DFT results

| formula | space group | case | functional | remark | result | measured |
|---|---|---|---|---|---|---|
| K<sub>4</sub>P<sub>3</sub> (potassium phosphide) | Cmcm | - | PET-OMat-S (machine-learned potential) | - | volume 30.9 Å³ per atom | volume 29.86 Å³/atom (diffraction) |
| 2H-germanium | - | - | rSCAN | - | volume 22.8 Å³ per atom | Ge (Fd-3m): volume 22.63 Å³/atom (298 K, diffraction) |
| ordered AlAs<sub>0.5</sub>Sb<sub>0.5</sub> | P-4m2 | - | LDA | - | bulk modulus 64 GPa | - |
| Ge2BiGaTe5 | P3m1 | P3m1 order with 30% unlike pairs | optB86b-vdW | doubtful: it includes the strain energy of another functional's geometry | energy relative to the P3m1 order with 20% unlike pairs 1.442 meV/atom | - |
| ordered InSe<sub>0.5</sub>S<sub>0.5</sub> | P6<sub>3</sub>mc | - | SCAN | doubtful: it includes the strain energy of another functional's geometry | formation energy -0.65 eV per atom | - |
| ordered Hf<sub>0.25</sub>Zr<sub>0.25</sub>Ti<sub>0.5</sub>O<sub>2</sub> | P-4m2 | biaxially strained by -2.4% in the (110) plane | GGA-PBEsol | - | calculated smallest direct gap 2.305 eV | - |
| Co<sub>4</sub>Pd<sub>3</sub>Ni intermetallic | Amm2 | - | WC | - | calculated band gap 0.00 eV | - |
| MnSSe | P2/m | - | LDA | doubtful: it includes the strain energy of another functional's geometry | formation energy -0.49 eV per atom | - |
| ordered Sc<sub>0.5</sub>In<sub>0.5</sub>N | C2/m | - | SevenNet-0 (machine-learned potential) | - | formation energy -0.85 eV per atom | - |
| Rb<sub>3</sub>NiSn<sub>4</sub> intermetallic | Pmmn | - | GGA-PBE | - | largest spin moment on one atom 0.000 μB | - |
| hafnium monocarbide (HfC) | P3m1 | - | r2SCAN+rVV10 | - | density of states within about 0.2 eV of the Fermi level 0.337 states/eV per atom | - |
| TiMoN<sub>2</sub> (titanium molybdenum nitride) | Pmm2 | biaxially strained by -1% in the (100) plane | PET-OMat-S (machine-learned potential) | - | volume 9.7 Å³ per atom | - |